DFT results

C₄Cl₆ in C2/m
functional: r2SCAN+rVV10
conduction-band effective mass: 1.71 m₀

TaMoCN in P3m1, P3m1 order with 6% unlike pairs
functional: r2SCAN
atomic volume: 11 A^3/atom

K₃BBi₂ in C2/c
functional: HSE06
formation enthalpy: -0.1 eV atom⁻¹

wolframite-type MoNiO₄, +1.6% uniaxial strain along [010]
functional: PBEsol+U
max. atomic spin moment ms: 1.696 Bohr magnetons
measured: unstrained MoNiO4 (C2/m): ordered moment = 1.62 μB (for Ni, 1.5 K, neutron powder diffraction)

TaNiF₆ in P4/mmm, P4/mmm order with 67% unlike pairs
functional: r2SCAN
remark: doubtful: the reference from which the result counts may be unsound
energy per atom referenced to the Fm3̄m atomic arrangement: 54.66 meV atom⁻¹

C₂₉H₂₃OP in Cc
functional: rVV10
shortest O nearest-neighbour distance: 1.512 Å
maximum distance from O to its first-shell neighbors: 1.512 Å

BeSe2 in Pnnm, at 6 GPa
functional: PBE0
atomic volume: 16 A^3/atom

As₃Cl₁₄Br in I4/m
functional: r2SCAN+rVV10
remark: doubtful
directionally averaged hole effective mass (harmonic mean): 7.502 m₀

Mg2Hg4SSe5 in P3m1, -1% biaxial strain in the (0001) plane
functional: r2SCAN
atomic volume: 28 A^3/atom

ReV₄ in I4/m, on the lattice of Ta4Re
functional: r2SCAN
calculated electronic band gap: 0.0 eV

VTiZrN₃ in P3̄m1, P-3m1 order with 33% unlike pairs
functional: SevenNet-0 (machine-learned potential)
Voigt–Reuss–Hill shear modulus: 79.05 GPa
Hill Young's modulus EH: 213.6 GPa
highest Gamma-point phonon wavenumber of the calculated cell: 534.2 cm-1
energy per atom referenced to the P3m1 atomic arrangement: -8.804 meV atom⁻¹
polycrystalline Poisson's ratio ν (Hill average): 0.351
isotropic aggregate VP: 7.408 km/s

VRe₃S₄Te₄ in R3m
functional: MACE-MPA-0 (machine-learned potential)
B0: 77 GPa